First-principles data

Q: What does DFT-PBE give for WMoO$_6$ in Pmm2 (ε$_{biax}$ = +2.4% in the (001) plane) (remark: doubtful)?
A: The ΔE vs. the undeformed cell is 20.86 meV atom⁻¹.

Task: estimate the PBE+D3(BJ) result for In$_4$GaP$_2$Sb$_3$ in R3m.
Answer: volume per atom 30.2 Å3/atom

Task: estimate the DFT-PBE result for Sn3SSe2 in Immm.
Answer: volumetric mass density 5.629 g/cm³, avg. NN distance r$_{NN}$ 2.967 Å, unit-cell parameter a 4.231 Å, b-axis lattice constant 5.998 Å, lattice parameter c 12.70 Å and ⟨d⟩ from the Sn site to its 6 NNs 2.995 Å

When unstrained ZnGeP2 (I-42d) is measured, the band gap is 2.0 eV (single crystal, absorption edge and electroreflectance).
Task: estimate the HSE06@PBE result for chalcopyrite ZnGeP2 in I-42d (+1.5% uniaxial strain along [001]).
Answer: calculated energy gap 1.86 eV

Q: What does DFT-r2SCAN give for CsAsI$_4$ in Cmmm (remark: doubtful)?
A: The average electron effective mass is 0.50 m_0.

Task: estimate the rVV10 result for MnSb$_2$Se$_4$ in C2/m (moments aligned ferromagnetically).
Answer: formation energy -0.27 eV per atom

Task: estimate the HSEsol result for a sheet of GeSnS2Se2 (+1.2% uniaxial strain along a shortest lattice vector).
Answer: calculated energy gap 1.13 eV

Q: What does TPSS give for NbN in Fm-3m (remark: doubtful: the pseudopotential, basis or grid may have caused an error)?
A: The D(E) averaged from about 0.2 eV below to about 0.2 eV above E$_F$ is 0.512 states/eV per atom.